Simulation summary

Q: What does r²SCAN give for cubic tin telluride (biaxially strained by +3% in the (001) plane)?
A: The volume per atom is 34.2 Å³ per atom.
In the lab, unstrained SnTe (Fm-3m) shows a volume of 31.11 Å³/atom (diffraction).

Task: estimate the Stillinger-Weber (force field) result for Zn₈Se₂Te₃S₃ [Pm, No. 6].
Answer: volume per atom 23.9 Å³ per atom